First-principles data

ordered Mg₀.₅Hg₀.₅WO₄ (P2) by PET-OMat-S (machine-learned potential) -> V/N 12.7 Å³/atom
delta′-niobium mononitride, -1% biaxial strain parallel to (101̄0) by SCAN -> V/N 10.5 Å³/atom [lab value: unstrained NbN (P63/mmc): volume = 10.55 Å³/atom (diffraction)]
α-lithium metaaluminate, +1% biaxial strain parallel to (0001) by DFT-PBE -> V/N 8.4 Å³/atom [lab value: unstrained LiAlO2 (P41212): volume = 10.52 Å³/atom (diffraction)]
NaLaZr₂O₆ (P4/mmm), P = 12 GPa by revPBE+U -> V/N 13.4 Å³/atom
Sc8P3I3 (C2/m), -1.5% uniaxial strain along [001] by DFT-PBE -> V/N 23.6 Å³/atom
CdZnO2 (P-4m2) by PBEsol+SOC -> V/N 13.8 Å³/atom
Ba₃ZrTi₂O₉ (Amm2) by rigid-ion Morse (force field) (remark: doubtful) -> V/N 13.5 Å³/atom
ZnSnPbBr₆ (P312), P = 8 GPa by DFT (r2SCAN) -> V/N 26.6 Å³/atom